Calculated properties

Calculations on In$_4$AsPSb$_2$ (I-4) with HSE06 yield a lattice constant a of 6.279 Å, a lattice constant c of 12.50 Å, a density of 5.450 g/cm³, a mean distance to the nearest neighbour of 2.650 Å, a shortest distance from P to its first shell of neighbours of 2.581 Å and a longest distance from P to its first shell of neighbours of 2.581 Å.
Calculations on CaMnAlIn$_2$ (P4/mmm) (at the lattice parameters of BaMnAlIn$_2$) with PBEsol (remark: doubtful) yield a density of states within about 0.2 eV of the Fermi level of 0.399 states/eV per atom and a largest spin moment on one atom of 0.000 μB.
Calculations on Ba$_2$Bi$_2$O$_5$ (Ima2) (under biaxial strain of -3% in the (001) plane) with HSE06 yield a calculated band gap of 2.37 eV.
In the lab, NbN (P-6m2) shows a volume of 10.44 Å³/atom (diffraction). Calculations on WC-type NbN with PBEsol yield a volume of 10.6 Å³ per atom.
Calculations on Hf$_2$S$_2$SeTe (Pm) with r2SCAN+rVV10 (remark: doubtful: the gap is so narrow that the bands may be inverted) yield a hole mass (harmonic mean over directions) of 0.310 m_e.
With PBEsol, we obtain for Sr$_8$InN$_4$ (R-3m) an energy of formation of -0.55 eV per atom.
Calculations on CsCdIrCl$_6$ (P312) with PBEsol yield an energy of formation of -1.10 eV per atom.
Calculations on TiB (Pnma) (+1.5% uniaxial deformation along [100]) with SevenNet-l3i5 (machine-learned potential) yield an energy relative to the unstrained cell of 2.043 meV/atom and a uniaxial stress, positive in tension of 4.072 GPa.
Calculations on Ni$_{12}$AlAgCu$_2$ (P-1) (under biaxial strain of +1.5% in the (010) plane) with HSE06 yield a calculated band gap of 0.00 eV.
Calculations on MnGaB (Cmmm) with MACE-MPA-0 (machine-learned potential) yield an energy of formation of -0.34 eV per atom.
Calculations on Mg$_3$Sn$_2$S$_2$Te$_3$ (R3m) with PET-OMat-S (machine-learned potential) yield a volume of 25.7 Å³ per atom.
With rev-vdW-DF2, we obtain for VSn$_2$S$_2$Te$_2$Se$_2$ (C2/m) a density of 5.595 g/cm³, a mean distance to the nearest neighbour of 2.586 Å, a lattice constant a of 14.24 Å, a lattice constant b of 3.638 Å, a lattice constant c of 8.913 Å and a β of the conventional cell of 100.2 °.
Calculations on C$_6$H$_{16}$CoN$_{10}$O$_8$ (P-1) (under biaxial strain of +1.2% in the (001) plane) with HSE06+D3 yield a calculated band gap of 5.05 eV.
With optB88-vdW, we obtain for tetragonal CsO2 (I4/mmm) (+1.2% biaxial strain in the (001) plane) (remark: doubtful: the average over energy may be far from the value at the Fermi level itself, and can even change the other way) a density of states within about 0.2 eV of the Fermi level of 2.310 states/eV per atom.
Calculations on Rh$_3$Ni (P6$_3$/mmc) (pressurized to 8 GPa) with PBEsol+DMFT yield a largest lasting moment of a d shell in the paramagnet of 0.291 μB, a largest instantaneous moment of a d shell of 1.298 μB and a mass enhancement of the quasiparticles of 1.474.
Calculations on MgTiAg$_4$ (Cmmm) (+0.75% uniaxial deformation along [100]) with EAM (force field) yield a volume of 18.3 Å³ per atom.